Computed values

Mg2SiO4 (Cmc21)
functional: HSE06 hybrid DFT
lattice constant a: 2.759 Å
lattice constant b: 9.376 Å
lattice constant c: 9.354 Å

WBi2O6 (C2/m, monoclinic)
functional: PET-OMAD-S (machine-learned potential)
volume: 13.8 Å³/atom
observed: volume 14.40 Å³/atom (diffraction)

Al6Cu2IrPt (Cm, monoclinic)
functional: HSE06 hybrid DFT
theoretical band gap: 0.00 eV

Mg4PtCu (I422), (100) surface, 6.4 Å film
functional: DFT (PBEsol)
surface energy: 1.20 J/m2

CuPr2O4 (I4/mmm, tetragonal)
functional: r2SCAN meta-GGA
volume: 13.3 Å³/atom
observed: volume 13.69 Å³/atom (diffraction)

Ra2YOsO6 (I4/mmm), neutral Ra vacancy, 40-atom cell, from the pure elements
functional: r2SCAN meta-GGA
remark: not the ground state; doubtful
defect formation energy: 6.38 eV

Nb8Rh (I4/mmm), neutral Nb vacancy (next to 13 Nb and 1 Rh), 27-atom cell
functional: r2SCAN meta-GGA
density of states within about 0.4 eV of the Fermi level: 0.879 states/eV per atom

VTiO4 (Pmma, orthorhombic), (110) slab, thickness t = 7.9 Å
functional: DFT (PBEsol)
net moment: 0.16 μB/atom

Zn2PdCaGe (Imm2, orthorhombic)
functional: PET-OMAD-S (machine-learned potential)
lowest optical phonon at the zone centre (negative if imaginary): 64.72 cm⁻¹

VMoS3Te (P3m1, trigonal), substitutional iron on the molybdenum site (Fe(Mo)) (3-fold site), 1 in every 6 substituted
functional: r²SCAN+rVV10
density of states within about 0.4 eV of the Fermi level: 0.349 states/eV per atom
spin polarisation near the Fermi level: 14.64 %
net spin moment of the cell: 7.656 μB
largest spin moment on one atom: 2.449 μB

Ba2MgSO6 (Fm-3m), (110) surface, 11.0 Å film
functional: PET-MAD-S 1.6+D3(BJ) (machine-learned potential)
surface energy: 1.48 J/m2

CoAuSn4 (R-3m), (11-20) surface, 13.4 Å film
functional: HSEsol
work function: 4.48 eV

In5Ga3S8 (Cm)
functional: r²SCAN+D3(BJ)
remark: doubtful: it includes the strain energy of another functional's geometry
energy of formation: -0.75 eV/atom

Ag3Ni2La (P6/mmm, hexagonal)
functional: DFT (PBEsol)
density of states within about 0.4 eV of the Fermi level: 0.506 states/eV per atom

ordered Ge0.375Si0.625 (P-4m2, tetragonal), neutral missing silicon atom (V(Si)) (next to 2 Ge and 2 Si), supercell size: 32 atoms
functional: DFT (PBEsol)
theoretical gap between filled and empty levels: 0.000 eV

CrFrN2 (Fd-3m, cubic), substitutional tantalum on the chromium site (Ta(Cr)), 1 in every 8 substituted
functional: optB88-vdW
remark: doubtful: it includes the strain energy of another functional's geometry
substitution energy: -1.35 eV

PdCo4 (R-3m, rhombohedral), (10-11) slab, thickness t = 8.8 Å
functional: optB88-vdW
remark: doubtful: it includes the strain energy of another functional's geometry
surface energy: 2.46 J/m2

Pt4V (I4/m, tetragonal), (100) slab, thickness t = 9.2 Å
functional: HSE06 hybrid DFT
density of states within about 0.2 eV of the Fermi level: 0.467 states/eV per atom

ordered MgSn0.5Ge0.5N2 (Pmn2_1, orthorhombic), substitutional lead on the tin site (Pb(Sn)), 1 in every 4 substituted
functional: r2SCAN meta-GGA
substitution energy: 1.85 eV

Pt2TiS2Se4 (P-3m1, trigonal), neutral missing sulfur atom (V(S)), 36-atom cell, chemical potentials of the pure elements
functional: rMS-RPBEl
remark: doubtful: it includes the strain energy of another functional's geometry
defect formation energy: 1.99 eV

1T-PtS2, substitutional palladium on the platinum site (Pd(Pt)), Pd doping level: 5.56%
functional: HSE06+D3(BJ)
remark: doubtful: it relaxed to a cell whose proportions differ from the given one's by over 8%
theoretical widest gap near the Fermi level: 0.392 eV
theoretical gap between filled and empty levels: 0.392 eV
observed: undoped PtS2 (P-3m1): band gap 0.95 eV (layer-type structure)

NbHf3CN2 (Imm2, orthorhombic), (010) slab, thickness t = 4.5 Å
functional: r2SCAN meta-GGA
surface energy: 1.63 J/m2

c-BN, copper-on-boron substitution, on 1 of 27 sublattice sites
functional: r²SCAN+rVV10
net spin moment of the cell: 2 μB
largest spin moment on one atom: 0.631 μB

RuMoWV (F-43m, cubic), (110) slab, thickness t = 10.8 Å
functional: HSE06 hybrid DFT
remark: doubtful: it includes the strain energy of another functional's geometry
surface energy: 3.00 J/m2